r²SCAN gives SnHfSi2O8 (Cmmm, no. 65) (remark: doubtful: it includes the strain energy of another functional's geometry) a relative energy E_rel (reference: Immm ordering) of 0.717 meV per atom.
PBEsol predicts that dicalcium stannate (Pbam, no. 55) (+2.4% shear deformation between [100] and [010]) has a calculated lowest direct bandgap of 2.838 eV. In the lab, unstrained Ca2SnO4 (Pbam) shows a band gap of 5.05 eV.
PET-MAD-S 1.6 (machine-learned potential) gives CuPt (Pm-3m, no. 221) a formation energy per atom of -0.13 eV/atom.
PBE gives SnCoRhMn (F-43m, no. 216) (at 15 gigapascals) a magnetic moment of 1.25 μ_B/atom. Measurements on SnCoRhMn (F-43m) at ambient pressure find a saturation moment per atom of 1.208 μB (5 K, SQUID magnetometry).
PBE predicts that Au2K3Rb3O2 (P-4m2, no. 115) (+2.4% uniaxial deformation along [110]) has a mean transverse strain ε_trans of -0.619 %.
MS2 gives B2 AgSc a V/N of 19.8 Å3/atom. Experimentally, it has a volume of 19.86 Å³/atom (diffraction).
r²SCAN gives A15 V3Ge ((001)-plane biaxial strain: -1.5%) a V/N of 13.1 Å3/atom. Measurements on unstrained V3Ge (Pm-3n) find a volume of 13.65 Å³/atom (diffraction).
r²SCAN predicts that Al2Ga4P3As3 (P3m1, no. 156) (+1% uniaxial deformation along [11-20]) has a mean transverse strain ε_trans of -0.222 %.
LDA gives NiPdPtFe (Pmmm, no. 47) ((010)-plane biaxial strain: +1.5%) a V/N of 12.8 Å3/atom.
PET-OMat-S (machine-learned potential) predicts that Ge2SbAuTe5 (P3m1) has a V/N of 28.1 Å3/atom.
PET-MAD-S 1.6 (machine-learned potential) gives chalcopyrite silver aluminum diselenide (I-42d, no. 122) ((110)-plane biaxial strain: +1.5%) a min. optical phonon freq. at Γ (imag. as negative) of 33.92 cm⁻¹.
PBEsol gives MgGeO3 (C2/m) (+1.5% biaxial strain in the (001) plane) a V/N of 10.3 Å3/atom. Experimentally, unstrained MgGeO3 (C2/c) has a volume of 10.88 Å³/atom (293 K, diffraction).
PBE+D3 predicts that AlBAs2 (P3m1, no. 156) has a V/N of 18.4 Å3/atom.
PBEsol predicts that zinc-blende GaBi (F-43m) (on the lattice of GaSb) has a near-Fermi-level density of states (DOS, window half-width ≈ 0.2 eV) of 0.086 states/eV per atom.
PBE+D4 predicts that Cd2Hg2SeSTe2 (Pmm2) has a V/N of 31.2 Å3/atom.
SevenNet-0 (machine-learned potential) gives BiMnSc2O6 (R3, no. 146) a min. optical phonon freq. at Γ (imag. as negative) of -113.8 cm⁻¹.
PBE+U predicts that cubic PbTiO3 (Pm-3m) has a V/N of 12.5 Å3/atom. In the lab, PbTiO3 (P4mm) shows a volume of 12.67 Å³/atom (158 K, diffraction).
revPBE+D3(BJ) gives GeSiO4 (P2_1, no. 4) ((001)-plane biaxial strain: -0.8%) a hole effective mass (harmonic mean over directions) of 2.721 m_e.
PBE+D3(BJ) gives W2Mo2Se7Te (Pm) (-1% biaxial strain in the (001) plane) a V/N of 20.1 Å3/atom.
PBEsol gives TaCu3As2I2 (Cmm2, no. 35) a B0 of 32 GPa.
SCAN predicts that InAg2 (Amm2, no. 38) has a near-Fermi-level density of states (DOS, window half-width ≈ 0.2 eV) of 0.287 states/eV per atom.
PBE predicts that HgMnSe2 (Cm, no. 8) (+1% uniaxial deformation along [001]) has a lattice parameter along the a axis of 7.361 Å, a cell length b of 4.287 Å, a length of lattice vector c of 7.455 Å, a ρ of 6.207 g cm⁻³, a ⟨dNN⟩ of 2.569 Å and a shortest center-to-vertex distance in the Mn coordination polyhedron of 2.525 Å.
SevenNet-l3i5 (machine-learned potential) gives Ga2MgS2Se2 (C2, no. 5) a formation energy per atom of -0.84 eV/atom.
AM05 gives AlB6N4As3 (Cm) (on the lattice of AlB6N4P3) a near-Fermi-level density of states (DOS, window half-width ≈ 0.4 eV) of 0.088 states/eV per atom.
GFN1-xTB (tight binding) predicts that InGaAlAs3 (Fdd2) has a V/N of 23.5 Å3/atom.
LDA predicts that RbGaCuAs2 (P-4m2) has a formation energy per atom of -0.19 eV/atom.
TPSS gives Ni2CoFe (F-43m, no. 216) a near-Fermi-level density of states (DOS, window half-width ≈ 0.2 eV) of 1.094 states/eV per atom, a Fermi-surface average of vF of 2.345 10⁵ m/s, a spin polarization ratio near the Fermi energy of -71.38 % and a maximum local spin moment of 2.734 μ_B.
PBE0@PBE predicts that hafnium zirconate (I4_1/a, no. 88) has a calculated lowest direct bandgap of 7.001 eV.
r²SCAN gives GaIn3N4 (P-43m) (remark: doubtful: the gap is so narrow that the bands may be inverted) a conduction-band effective mass of 0.03 m_e.
r²SCAN predicts that Mg3Sb2As2P2 (Cmm2, no. 35) (+1% uniaxial deformation along [010]) has a near-Fermi-level density of states (DOS, window half-width ≈ 0.2 eV) of 0.224 states/eV per atom, an E_strained − E_unstrained of 0.238 meV per atom and a uniaxial normal stress (compression negative) of 0.351 GPa.
PBEsol gives Ga2In3As5 (R3m, no. 160) (+1.6% (11-20) biaxial strain, out-of-plane dimension fixed) an E_strained − E_unstrained of 5.474 meV per atom and an average in-plane stress (tensile positive) of 2.113 GPa.
PBEsol+D3(BJ)+U gives ZnCdSSe (P3m1, no. 156) ((0001)-plane biaxial strain: -1.5%) a V/N of 21.8 Å3/atom.